Compound & Space group & Case & Theory & Calculated band gap E$_{g}$ [eV] & measured \\
\hline
C$_{10}$H$_{4}$Cl$_{4}$N$_{2}$O$_{2}$ & C2/c & under an applied pressure of 6 GPa & rVV10 & 2.15 & - \\
LuI$_{3}$ (lutetium iodide) & P6$_{3}$/m & shear strain of +5.4% between the [0001] and [11$\bar{2}$0] directions & HSE06+D3 & 3.35 & unstrained LuI3 (R-3): band gap = 4.2 eV \\
barium lead telluride BaPb$_{2}$Te$_{3}$ & P$\bar{3}$m1 & (0001) in-plane biaxial strain of +0.5% & hybrid DFT (HSE06) & 1.78 & - \\
Mn-Pt-Pd-Ni compound Mn$_{2}$PtPdNi$_{2}$ & P4/mmm & under an applied pressure of 2 GPa & LDA (VWN) & 0.00 & - \\
Cd$_{4}$Se$_{3}$Te & - & 2D slab & HSEsol & 0.17 & - \\
ErMg2La & Fm-3m & - & hybrid DFT (HSE06) & 0.00 & - \\
AsS (arsenic monosulfide) & C2/c & under an applied pressure of 4.5 GPa & GW (G0W0@r²SCAN) & 1.53 & AsS (P21/c) at ambient pressure: band gap = 2.4 eV (single crystal, photoconductivity threshold) \\
SnS$_{2}$ (tin disulfide) & P2$_{1}$/c & - & HSE06+D3 & 3.05 & SnS2 (P-3m1): band gap = 2.34 eV (indirect absorption edge at 5-300 K) \\